First-principles data

Q: What does r²SCAN give for rhombohedral Au<sub>2</sub>Cu<sub>3</sub> [#166]?
A: The volume is 15 Å³ per atom.

When RbGdSe2 (R-3m) is measured, the volume is 30.84 Å³/atom (153 K, diffraction).
Task: estimate the PBEsol result for rhombohedral RbGdSe<sub>2</sub> [#166].
Answer: volume 30 Å³ per atom

Task: estimate the HSE06+D3(BJ) result for monoclinic Hf<sub>2</sub>NbTe<sub>6</sub> [#12].
Answer: volume 27 Å³ per atom

Task: estimate the r²SCAN result for rhombohedral Rh<sub>2</sub>Co<sub>3</sub> [#166].
Answer: volume 12 Å³ per atom

Q: What does HSE06 give for hexagonal Zr<sub>3</sub>Ti<sub>3</sub>CoSe<sub>2</sub> [#189]?
A: The volume is 17 Å³ per atom.

Task: estimate the MACE-MPA-0 (machine-learned potential) result for hexagonal Sr<sub>2</sub>AgPdNi<sub>8</sub> [#187].
Answer: volume 16 Å³ per atom

Task: estimate the MACE-MPA-0 (machine-learned potential) result for tetragonal UCuC<sub>2</sub> [#129].
Answer: volume 12 Å³ per atom

Task: estimate the MEAM (force field) result for tetragonal MoPd<sub>7</sub> [#139].
Answer: volume 15 Å³ per atom

Q: What does PBEsol give for Sc3Zr [Pmmn]?
A: The volume is 23 Å³ per atom.

Q: What does r²SCAN give for hexagonal Ta<sub>2</sub>IrAl<sub>3</sub> [#194]?
A: The volume is 15 Å³ per atom.

In the lab, AlAs (F-43m) shows a volume of 22.67 Å³/atom (diffraction).
Q: What does rSCAN give for NiAs-type AlAs [P63/mmc]?
A: The volume is 18 Å³ per atom.

Q: What does PET-MAD-S 1.6+D3(BJ) (machine-learned potential) give for Li4V4Os4Sn3Pb [P-43m]?
A: The volume is 15 Å³ per atom.

Q: What does PET-OMat-S (machine-learned potential) give for tetragonal TaZn<sub>8</sub> [#139]?
A: The volume is 15 Å³ per atom.

Q: What does PBEsol give for monoclinic MnFe<sub>3</sub>Co [#8] (remark: doubtful)?
A: The volume is 10 Å³ per atom.

Experimentally, TaB (Cmcm) has a volume of 11.21 Å³/atom (diffraction).
Task: estimate the PBEsol result for CrB-type tantalum monoboride.
Answer: volume 11 Å³ per atom

Task: estimate the PBEsol result for BaNiGe3 [Fmm2].
Answer: volume 20 Å³ per atom